Computed values

AsNb₂O₁₀Ta in Pm, monoclinic / optB86b-vdW / m_e*: 0.78 m_e
2H-AgGaO₂ / PET-OMAD-S (machine-learned potential) / arithmetic mean of the Voigt and Reuss shear moduli: 45.59 GPa / Young's modulus (Voigt–Reuss–Hill average): 124.0 GPa / elastic constant C11: 232.7 GPa / elastic constant C12: 84.98 GPa / elastic constant C13: 77.97 GPa / elastic constant C33: 418.6 GPa
TlI in F-43m / DFT-r2SCAN / calculated minimum direct energy gap: 3.099 eV; vs observed: TlI (Cmcm): band gap 2.79 eV
B₂C₂MnRh₃ in P-6m2, hexagonal / DFT-r2SCAN / calculated E_g: 0.0 eV
Pb4Ge2Se4TeS in Amm2 / DFT-PBEsol / m_e*: 0.39 m_e
Cs2GeI6 in Fm-3m, -3.6% uniaxial strain along [110], other dimensions held / DFT-PBEsol (remark: without LO-TO splitting) / highest phonon wavenumber at q = 0 (without LO–TO splitting): 167 cm⁻¹
IKPdS₆ in P312, trigonal / DFT-PBEsol / V/N: 27 A^3/atom
MnFe6Co in I4/mmm / DFT-PBEsol / density of states within about 0.4 eV of the Fermi energy: 1.013 states/eV per atom / degree of spin polarisation around E_F: 28.11 % / max. atomic spin moment m_s: 2.254 Bohr magnetons
monoclinic NiP₂ / SevenNet-l3i5 (machine-learned potential) / arithmetic mean of the Voigt and Reuss shear moduli: 48.32 GPa / Young's modulus (Voigt–Reuss–Hill average): 128.5 GPa / Poisson's ratio (Voigt–Reuss–Hill average): 0.329 / longitudinal wave speed c_L in a polycrystal: 6.487 km/s / polycrystalline shear wave velocity: 3.273 km/s / Debye temperature from elastic wave velocities: 445.0 K
HfO₈SiTiZr in I-4m2, tetragonal, under biaxial strain of +1% in the (110) plane / DFT-PBE / out-of-plane strain normal to (110): -1.172 %
MgCuSn₂H₆ (magnesium copper tin hydride) in Amm2, orthorhombic / SCAN (remark: doubtful: it includes the strain energy of another functional's geometry) / ΔH_f: 0.3 eV atom⁻¹
AsIn₂P in P-4m2, tetragonal / DFT-PBEsol (remark: without LO-TO splitting) / highest phonon wavenumber at q = 0 (without LO–TO splitting): 296 cm⁻¹
Pt in Fm-3m / DFT (LDA) / bulk elastic modulus: 303 GPa; vs observed: bulk modulus 278.3 GPa (298 K, isothermal)
HfZrNb₂O₈ (hafnium zirconium niobium oxide) in Pm, monoclinic / SevenNet-l3i5 (machine-learned potential) (remark: doubtful: it relaxed to a cell whose proportions differ from the given one's by over 8%) / ΔH_f: -2.8 eV atom⁻¹
KCdSb (potassium cadmium antimonide) in P4/nmm, tetragonal, under biaxial strain of +3% in the (001) plane / DFT-r2SCAN (remark: doubtful) / E(ε) − E(0): 6.292 meV/atom
intermetallic Mn₆GaSn in P-6m2, hexagonal / DFT-PBEsol / V/N: 12 A^3/atom
Bi₂FeAlO₆ (bismuth iron aluminum oxide) in R3, rhombohedral, shear strain of +6.75% between the [1-100] and [0001] directions / MACE-MPA-0+D3(BJ) (machine-learned potential) / E(ε) − E(0): 8.176 meV/atom / shear stress: 3.135 GPa
CuGaO₂ (copper gallium oxide) in P3m1, trigonal / SevenNet-0 (machine-learned potential) / bulk elastic modulus: 112 GPa; vs observed: CuGaO2 (delafossite, R-3m): bulk modulus 202 GPa (powder)
InCu₇O₄ (indium copper oxide) in P2/m, monoclinic, ε = +3% along [001], all other strain components zero / DFT-PBE / mean nearest-neighbor separation: 1.938 Å / smallest first-neighbour distance of indium: 2.575 Å / longest center-to-vertex distance in the In coordination polyhedron: 2.575 Å
fct CoPt / WC / magnetic moment per atom: 1.1 μ_B/atom; vs observed: net moment 1.2 μB/atom
NaCuMgTe₂ (sodium copper magnesium telluride) in P-4m2, tetragonal / PET-OMat-S (machine-learned potential) (remark: without LO-TO splitting) / highest phonon wavenumber at q = 0 (without LO–TO splitting): 279 cm⁻¹
WAlN₂ (tungsten aluminum nitride) in P3m1, trigonal, under biaxial strain of +3% in the (0001) plane / DFT-PBE / a: 3.087 Å / c lattice constant: 5.705 Å / density ρ: 8.423 g/cm^3 / mean nearest-neighbor separation: 1.927 Å / smallest first-neighbour distance of aluminum: 1.880 Å / longest center-to-vertex distance in the Al coordination polyhedron: 1.902 Å
MgCdZn₈O₁₀ (magnesium cadmium zinc oxide) in P3m1, trigonal / DFT-PBEsol / elastic constant C33: 209.7 GPa / elastic constant C44: 31.23 GPa / Poisson's ratio (Voigt–Reuss–Hill average): 0.376 / longitudinal wave speed c_L in a polycrystal: 5.801 km/s / polycrystalline shear wave velocity: 2.584 km/s / Debye temperature from elastic wave velocities: 376.5 K
O₂P₂VY₂ in P-6m2, hexagonal, external pressure of 2.5 GPa / optB88-vdW / calculated E_g: 0.0 eV
Li3TaO4 in Pmn21, +0.5% uniaxial strain along [001] / DFT-PBE (remark: doubtful) / directional harmonic mean hole mass ⟨1/m_h*⟩⁻¹: 3.247 m_e
ClILi₆O₂ in P4/mmm, tetragonal / DFT-PBE / a: 4.023 Å / c lattice constant: 8.079 Å / density ρ: 2.997 g/cm^3 / mean nearest-neighbor separation: 2.150 Å
CdSSeZn in P3m1, trigonal / DFT-PBEsol (remark: doubtful) / c lattice constant: 13.37 Å
Ga2AlP3 in Cc, +0.75% uniaxial strain along [001] / DFT-PBEsol / a: 6.677 Å / lattice constant b: 11.53 Å / c lattice constant: 6.723 Å / density ρ: 3.537 g/cm^3 / mean nearest-neighbor separation: 2.359 Å / smallest first-neighbour distance of phosphorus: 2.357 Å
HfTiZr₂O₈ (hafnium titanium zirconium oxide) in I-42m, tetragonal, biaxially strained by +2.25% in the (001) plane, cell otherwise fixed / DFT-PBEsol / frequency of the lowest Γ-point optical mode (negative values denote imaginary frequencies): 81.52 cm⁻¹ / ε_∞ (isotropic average): 5.683 / mean long-wavelength refractive index: 2.384 / optical birefringence (extraordinary minus ordinary): -0.188
intermetallic SrZrPd₂Bi₂ in R3m, rhombohedral, uniaxial [1-100] strain of +0.5% / DFT-PBEsol / c lattice constant: 23.87 Å / density ρ: 9.014 g/cm^3 / mean nearest-neighbor separation: 2.758 Å / smallest first-neighbour distance of palladium: 2.602 Å / longest center-to-vertex distance in the Pd coordination polyhedron: 3.126 Å / mean ε_trans: -0.167 %
intermetallic PbSn in P3m1, trigonal, same cell size and shape as PbGe / DFT-PBE / density of states within about 0.2 eV of the Fermi energy: 0.437 states/eV per atom
CeOPRu in P4/nmm, tetragonal / DFT (LDA) / V/N: 15 A^3/atom